| Compound | Symmetry | Theory | Volume at 300 K with vibrations by r2SCAN+U [Å³ per atom] | measured |
|---|---|---|---|---|
| sodium oxide | Fm3̄m | r2SCAN+U, at 300 K with vibrations | 14.25 | volume = 14.25 Å³/atom (diffraction) |
| Ca₂MnTiO₆ | P2₁/c | r2SCAN+U, at 300 K with vibrations | 10.87 | - |
| Mg₇NiO₈ | P4/mmm | r2SCAN+U, at 300 K with vibrations | 9.42 | - |
| CuFeO₃ | R3̄ | r2SCAN+U, at 300 K with vibrations | 9.87 | - |